Simulation summary

Task: estimate the r2SCAN result for clinoenstatite-type MgGeO3.
Answer: low-frequency dielectric constant 8.1
In experiments on MgGeO3 (Pbca), the static permittivity is 6.8 (polycrystal, microwave dielectric measurement).

Q: What does r2SCAN give for Ti2ZnAl [P4/mmm]?
A: The theoretical density is 4.93 g/cm3, the energy above the convex hull of competing phases is 0 meV atom⁻¹, the cohesion energy is 3.96 eV/atom and the total DOS at the Fermi energy is 0.45 per eV per atom.

Q: What does HSE06 give for Ba2InTaO6 [Fm-3m]?
A: The computed bandgap energy is 5.91 eV.

Task: estimate the r2SCAN result for InGaTe [Imma].
Answer: net spin moment 0.00 μ_B/atom

Task: estimate the G0W0@r²SCAN result for Ti3O3N2 [Cmcm] (start: r²SCAN).
Answer: smallest direct energy gap from single-shot GW with r²SCAN orbitals and eigenvalues 2.89 eV and r2SCAN-based G0W0 direct–fundamental gap difference 0.12 eV

Q: What does r²SCAN+rVV10 give for Cu2InBSe4 [I-4]?
A: The modulus of rigidity (G) is 32 GPa and the Young modulus is 85 GPa.

Task: estimate the r2SCAN result for Sc3Te2Se2 [C2/m].
Answer: net spin moment 0.00 μ_B/atom

Task: estimate the r2SCAN result for Ta2Si [I4/mcm].
Answer: theoretical density 13.49 g/cm3, energy above the convex hull of competing phases -4 meV atom⁻¹, cohesion energy 7.47 eV/atom and total DOS at the Fermi energy 0.47 per eV per atom
In the lab, Ta2Si (I4/mcm) shows a density of 13.5 g/cm³ (C16, calculated from lattice constants).

Q: What does PBEsol+DMFT at 600 K with a U on the anions give for BiFeO4 [I4_1md] (double counting: following, bands: pbesol, kelvin: 600, wavelength: 633) (remark: as a metal, which may be false)?
A: The computed paramagnetic-state gap in the dynamical mean-field theory calculation of optical properties is 0.0 eV, the reflectance at a wavelength of 633 nm from dynamical mean-field theory is 15 %, the α(633 nm) from DMFT is 4.0 per μm, the optical spectral weight ratio SW_DMFT/SW_band (0.5 eV cutoff) is 17 %, the DMFT-calculated solar-weighted absorptance of the optically smooth metal is 85 % and the visible light transmittance of a 10 nm metal film (DMFT) is 84 %.

Q: What does r2SCAN give for YFe2B2 [I4/mmm] (remark: the magnetic order is undecided)?
A: The net spin moment is 0.59 μ_B/atom.

Task: estimate the r2SCAN result for the (010) surface of La4GaTe3 [P2/c].
Answer: surface energy γ 0.68 J m-2

Q: What does r²SCAN+rVV10 give for SrGa2Se2S2 [Cccm]?
A: The computed bandgap energy is 2.55 eV.